How well do first-principles methods describe C6H16Cl2N2 (P21/c)?

Volume. Calculations give 10.49 Å³/atom with MACE-MPA-0 (machine-learned potential), 9.366 Å³/atom with PBEsol, 9.525 Å³/atom with r2SCAN, 9.1 Å³/atom with r²SCAN+rVV10 and 9.233 Å³/atom with r²SCAN+D3(BJ)-ATM. Measurements give 9.42 Å³/atom (296 K, diffraction) and 9.43 Å³/atom (293 K, diffraction).